Calculated properties

[DFT-r2SCAN] hexagonal diamond Si (P63/mmc): isotropic shear modulus μ (Hill approximation) = 68.43 GPa, Hill-averaged Young's modulus = 166.3 GPa, energy difference ΔE relative to the diamond-type (A4) structure = 13.32 meV atom⁻¹, νH = 0.215, Vickers hardness (empirical model) = 10.33 GPa [lab value: Si (Fd-3m): shear modulus = 66.6 GPa (isotropic aggregate from single-crystal data), Poisson's ratio = 0.28 (298 K), Vickers hardness = 12 GPa; Si (phase not stated): Young's modulus = 164 GPa (polycrystal, indentation modulus, as-grown fluidized-bed granules, nanoindentation)]
[PET-MAD-S 1.6 (machine-learned potential)] cubic ordered Zn0.75Cd0.25Te (P-43m): isotropic shear modulus μ (Hill approximation) = 19.95 GPa, Hill-averaged Young's modulus = 52.04 GPa, stiffness matrix element C11 = 61.28 GPa, stiffness matrix element C12 = 35.89 GPa, stiffness matrix element C44 = 27.01 GPa, νH = 0.304
[PET-OMat-S (machine-learned potential)] orthorhombic Cu5Pt (Pmmm): isotropic shear modulus μ (Hill approximation) = 49.83 GPa, Hill-averaged Young's modulus = 135.1 GPa
[PET-MAD-S 1.6 (machine-learned potential)] tetragonal GeCuPF (P4/mmm), in the unit cell of SnCuPF: isotropic shear modulus μ (Hill approximation) = 26.48 GPa, Hill-averaged Young's modulus = 64.34 GPa, stiffness matrix element C11 = 59.46 GPa, stiffness matrix element C12 = -8.78 GPa, stiffness matrix element C13 = 30.48 GPa, stiffness matrix element C33 = 226.5 GPa
[PET-OMat-S (machine-learned potential)] tetragonal Pt2CoFe2 (I4mm): isotropic shear modulus μ (Hill approximation) = 65.81 GPa, Hill-averaged Young's modulus = 177.0 GPa, stiffness matrix element C11 = 263.0 GPa, stiffness matrix element C12 = 125.4 GPa, stiffness matrix element C13 = 177.8 GPa, stiffness matrix element C33 = 229.8 GPa
[MACE-MPA-0 (machine-learned potential)] HfVO4 (Pmn21): isotropic shear modulus μ (Hill approximation) = 93.66 GPa, Hill-averaged Young's modulus = 241.8 GPa, νH = 0.291, longitudinal wave velocity of the polycrystalline aggregate = 6.727 km/s, transverse wave speed cT in a polycrystalline solid = 3.654 km/s, ΘD (elastic) = 536.5 K
[SevenNet-l3i5 (machine-learned potential)] trigonal In2TlP3 (P3m1): isotropic shear modulus μ (Hill approximation) = 31.67 GPa, Hill-averaged Young's modulus = 78.58 GPa, stiffness matrix element C11 = 98.54 GPa, stiffness matrix element C12 = 31.15 GPa, stiffness matrix element C13 = 24.82 GPa, stiffness matrix element C33 = 96.03 GPa
[MACE-MPA-0 (machine-learned potential)] tetragonal Mg3SSe2 (I-4m2): isotropic shear modulus μ (Hill approximation) = 18.25 GPa, Hill-averaged Young's modulus = 48.92 GPa, stiffness matrix element C11 = 81.54 GPa, stiffness matrix element C12 = 27.92 GPa, stiffness matrix element C13 = 43.84 GPa, stiffness matrix element C33 = 64.62 GPa